DFT results

Compound; Symmetry; System; Functional; Remark; Average volume per atom [Å³/atom]; expt.
3C-silicon carbide; -; -; revTPSS; -; 10; volume = 10.35 Å³/atom (diffraction)
tetragonal Hf2Ge; #140; under biaxial strain of -2% in the (001) plane; PBE; -; 19; -
Li4NiPdAs4; C2/m; -; PET-OMat-S (machine-learned potential); -; 18; -
monoclinic ZrSiO4 (zirconium orthosilicate); #13; 6 GPa; rigid-ion Morse (force field); doubtful: it relaxed to a cell whose proportions differ from the given one's by over 8%; 12; ZrSiO4 (I41/amd) at ambient pressure: volume = 10.97 Å³/atom (diffraction)
tetragonal ordered Cd0.5Hg0.5S; #115; under uniaxial strain of -1% in the [110] direction; PBEsol; -; 25; -
hexagonal Ca3Ag3PAs2; #174; under biaxial strain of +1.2% in the (0001) plane; PBEsol; -; 20; -
trigonal ordered MgBr1.5I0.5; #156; 1 GPa; vdW-DF-cx; -; 28; -
trigonal Al2Cu; #164; under biaxial strain of -2% in the (0001) plane; EAM (force field); -; 13; unstrained Al2Cu (I4/mcm): volume = 14.96 Å³/atom (diffraction)
tetragonal La2AuCoSb4; #115; under biaxial strain of -0.75% in the (001) plane; LDA; -; 24; -
tetragonal RbBr3 (rubidium tribromide); #139; -; PBE; -; 36; -
orthorhombic Ni4AuCuSn2; #38; under uniaxial strain of +1% in the [100] direction; SevenNet-l3i5 (machine-learned potential); -; 14; -
rhombohedral ordered Ga0.8Al0.2P; #160; under biaxial strain of -1.5% in the (0001) plane; PET-OMat-S (machine-learned potential); -; 20; -
orthorhombic CrVO4 (chromium orthovanadate); #65; under uniaxial strain of -2% in the [001] direction; SevenNet-l3i5 (machine-learned potential); -; 10; unstrained CrVO4 (Cmcm): volume = 11.38 Å³/atom (diffraction)
cubic Ti3Ag; #223; -; LAK; -; 18; Ti3Ag (P4/mmm): volume = 17.31 Å³/atom (diffraction)
CsBaNiO3; Cmce; -; PBE+U; -; 19; -
WMoSe4; P-6m2; -; LDA; -; 19; -
Cu2CdHfO4; P4mm; -; r2SCAN+rVV10; -; 12; -
Ruddlesden-Popper Ba2ZrO4; #139; under uniaxial strain of +3% in the [110] direction; rigid-ion Morse (force field); -; 17; unstrained Ba2ZrO4 (I4/mmm): volume = 17.16 Å³/atom (diffraction)
hexagonal Nb3Sn (niobium stannide); #194; -; PBEsol; -; 18; Nb3Sn (Pm-3n): volume = 18.33 Å³/atom (diffraction)
orthorhombic CoNi2Si6; #71; under biaxial strain of +0.75% in the (001) plane; SevenNet-0 (machine-learned potential); -; 13; -
hexagonal ordered FeSe0.5Te0.5; #187; -; SevenNet-0 (machine-learned potential); -; 17; -
CdSnSSe; P4/mmm; -; PBEsol; -; 23; -
rhombohedral ScInO3; #161; 12 GPa; MACE-MPA-0+D3(BJ) (machine-learned potential); -; 12; -
monoclinic ordered Co2Si0.75Ge0.25; #6; antiferromagnetic order between adjacent (010) planes; PBEsol; -; 10; -